Simulation summary

Within PET-MAD-S 1.6+D3(BJ) (machine-learned potential), CdSiN<sub>2</sub> (I-42d, #122) (under biaxial strain of +1.2% in the (001) plane) (remark: without LO-TO splitting) is found to have a highest-frequency Γ mode without LO–TO splitting of 919 cm⁻¹. Experiment gives unstrained KNbO3 (orthorhombic perovskite, Amm2) a highest zone-centre phonon of 602 cm⁻¹ (ceramic, 300 K, Raman scattering). potassium metaniobate (P4mm, #99) (+2% [001] uniaxial strain) was studied in DFT-HSE06 (remark: without LO-TO splitting), where its highest-frequency Γ mode without LO–TO splitting equals 698 cm⁻¹.